Simulation summary

PET-MAD-S 1.6+D3(BJ) (machine-learned potential) predicts that ordered InSe0.75S0.25 (No. 6) has a formation energy of -0.67 eV per atom.
DFT-PBEsol gives the (010) AlAs3Ga2 surface (No. 44) (12.1-Å-thick slab) a calculated smallest direct gap of 1.304 eV.
DFT-PBEsol predicts that the (11-20) surface of CrN (P-6m2) (7.9 Å film) (remark: doubtful) has a density of states within about 0.2 eV of the Fermi level of 1.011 states/eV per atom.
PET-MAD-S 1.6 (machine-learned potential) predicts that a neutral vacant Sb site (VSb) (next to 4 In) in GaIn2Sb3 (No. 156) (24-atom cell, chemical potentials of the pure elements) has a formation energy of 2.56 eV.
As measured, CrAs (Pnma) has a = 5.652, b = 3.465, c = 6.209 Å (powder X-ray diffraction, on the paper's own axes) and a density of 6.81 g/cm³ (B31 (MnP type)). DFT-PBE predicts that CrAs (Pnma) has a lattice constant a of 5.669 Å, a lattice constant b of 3.580 Å, a lattice constant c of 6.276 Å, a density of 6.619 g/cm³, a mean distance to the nearest neighbour of 2.476 Å and a shortest distance between two atoms of 2.476 Å.
DFT-PBE gives a neutral vacant Mn site (Va_Mn) in B4MnV (No. 47) (24-atom cell, chemical potentials of the pure elements) a formation energy of 1.03 eV.
As measured, bulk GaN (cubic, F-43m) has a band gap of 3.23 eV (300 K). HSE06@PBE gives the (110) zinc-blende GaN surface (11.2-Å-thick slab) (remark: doubtful: the step to a band edge, which was taken from another method's bands, may not hold here) a calculated band gap of 2.58 eV.
PET-OMat-S (machine-learned potential) predicts that AuBiCoIn (No. 31) (remark: doubtful: it relaxed to a cell whose proportions differ from the given one's by over 8%) has a volume of 21.1 Å³ per atom.